DFT results

Ca2Sr2Sb2Se (I4/mmm, tetragonal), pressure: 1 GPa by r²SCAN -> cell volume per atom 34.1 Å3/atom
intermetallic TaRh (Cmmm, orthorhombic) by PBEsol+SOC -> mean Fermi velocity ⟨vF⟩ 4.210 10⁵ m/s
GaAl4N4As (I-4m2, tetragonal), uniaxial ε_[001] = +3%, ε⊥ = 0 by HSE06 -> calculated E_gap 0.00 eV
TiSi2O6 (C2, monoclinic), shear strain of +5.4% between the [001] and [010] directions by rSCAN (remark: doubtful) -> effective mass of electrons 6.93 m₀
SrCuMnGe2 (strontium copper manganese germanide) (I-4m2, tetragonal), +1% [001] uniaxial strain by HSE06 (remark: doubtful) -> cell volume per atom 20.1 Å3/atom
intermetallic MoRu2Al6 (Fmmm, orthorhombic), -1% biaxial strain parallel to (001) by r²SCAN -> calculated E_gap 0.00 eV
NbCoSe2 (niobium cobalt selenide) (P-4m2, tetragonal), +3.6% biaxial strain parallel to (001) by PBEsol+DMFT -> largest paramagnetic-state d-shell local moment at long times 0.557 μ_B, maximum instantaneous local moment of a d shell 1.726 μ_B, quasiparticle mass enhancement factor m*/mb 1.696
ordered Mg0.5Cd0.5B2 (Cm, monoclinic) by PBEsol -> DOS within ~0.4 eV of EF 0.215 states/eV per atom, configurational energy (Pmmm ordering taken as zero) -0.069 meV atom⁻¹
C8O4Te2 (Pnnm, orthorhombic), +3% biaxial strain parallel to (001) by DSH -> calculated minimum vertical band gap 2.907 eV
CsAgAu2Se2 (cesium silver gold selenide) (C2/c, monoclinic) by PBEsol -> calculated E_gap 1.39 eV
C2N2 (Pbca), at 0.5 GPa by HSE06+D3 (remark: doubtful: the cell may not be fully relaxed) -> effective mass of electrons 2.09 m₀
C20H14MnO10 (P-1, triclinic) by LDA+U -> cell volume per atom 8.6 Å3/atom [measured: volume = 9.92 Å³/atom (293 K, diffraction)]